According to MACE-MPA-0 (machine-learned potential), tetragonal Fe2GeSiY (I4mm, #107) has an atomic volume of 15.4 A^3/atom.
At the DFT-LDA level, Y2O2BrI (P4mm) (+6.75% shear strain between [110] and [001]) shows an energy relative to the unstrained structure of 4.956 meV per atom and a shearing stress of 1.168 GPa.
At the HSE06 hybrid DFT level, PbP2Te4 (R-3m) shows a calculated bandgap of 0.77 eV.
At the PET-OMAD-S (machine-learned potential) level, rhombohedral cesium potassium silver antimonide Cs3K2AgSb2 (R-3m, #166) shows a lowest q = 0 optical phonon frequency ν_opt (minus sign if imaginary) of 35.71 1/cm.
At the r2SCAN meta-GGA level, hexagonal gallium nitride (uniaxial ε_[11-20] = +2.4%, ε_⊥ = 0) shows a nearest-neighbor distance averaged over all atoms of 1.962 Å, a shortest center-to-vertex distance in the Ga coordination polyhedron of 1.962 Å and a first-shell Ga bond distance (max.) of 1.970 Å.
According to r2SCAN meta-GGA, tetragonal hafnium silicide Hf3Si2 (P4/mbm, #127) ((001) biaxial strain, ε = +0.5%) has a strain perpendicular to the (001) plane of -0.492 %.
According to SCAN+rVV10, trigonal lanthanum gold zinc arsenide LaAuZnAs2 (P3m1, #156) has an atomic volume of 22.1 A^3/atom.
According to TM, orthorhombic CS3Sc4 (Cmmm, #65) has a N(E) within ~0.2 eV of E_F of 0.319 states/eV per atom.
According to HSE06 hybrid DFT, Co2AlSi (Fm-3m) (+0.8% biaxial strain in the (110) plane) has a lowest q = 0 optical phonon frequency ν_opt (minus sign if imaginary) of 247.3 1/cm.
According to MACE-MPA-0 (machine-learned potential), orthorhombic lead(II) oxide (Imm2, #44) ((001) biaxial strain, ε = -0.8%) has an atomic volume of 22.3 A^3/atom. In the lab, unstrained PbO (P4/nmm) shows a volume of 19.67 Å³/atom (182 K, diffraction).
At the SevenNet-l3i5 (machine-learned potential) level, tetragonal Rh3Sn intermetallic (I4/mmm, #139) ((100) biaxial strain, ε = -3%) shows an atomic volume of 15.4 A^3/atom.
At the rVV10 level, monoclinic hafnium tin platinum selenide HfSnPt2Se8 (P2/m, #10) shows a VRH shear modulus G of 20.48 GPa, an isotropic Young's modulus in the Voigt–Reuss–Hill (VRH) scheme of 52.40 GPa and a Poisson's ratio (Voigt–Reuss–Hill average) of 0.279.
According to DFT (PBEsol), monoclinic B2BaCaO6Sr (Cm, #8) has a bulk modulus of 91 GPa.
According to r2SCAN+rVV10, Mg2Cd3Se5 (I-4m2) (+1% biaxial strain in the (001) plane, other dimensions held) has an energy relative to the unstrained structure of 1.878 meV per atom and an average in-plane stress (tensile positive) of 1.073 GPa.
According to r2SCAN meta-GGA, hexagonal N2PSeTi4 (P-6m2, #187) has a theoretical density of 5.426 g/cc, a nearest-neighbor distance averaged over all atoms of 2.237 Å, a length of lattice vector a of 3.204 Å, a cell length c of 11.34 Å and an average nearest-neighbor distance at the 6-coordinate N site of 2.135 Å.
At the vdW-DF-cx level, rhombohedral Ba2CuFO2 (R-3m, #166) (remark: doubtful) shows a directional harmonic mean hole mass ⟨1/m_h*⟩⁻¹ of 4.913 mₑ.